CaPtGa (Pnma): theory against experiment

### Volume
| source | value | notes |
|---|---|---|
| r2SCAN+rVV10 | 19.54 Å³/atom | calculated |
| PET-OMat-S (machine-learned potential) | 20.4 Å³/atom | calculated |
| PET-OMAD-S (machine-learned potential) | 19.41 Å³/atom | calculated |
| DFT (PBE) | 20.31 Å³/atom | calculated |
| DFT (PBEsol) | 19.41 Å³/atom | calculated |
| r2SCAN meta-GGA | 19.8 Å³/atom | calculated |
| lab | 20.14 Å³/atom | diffraction |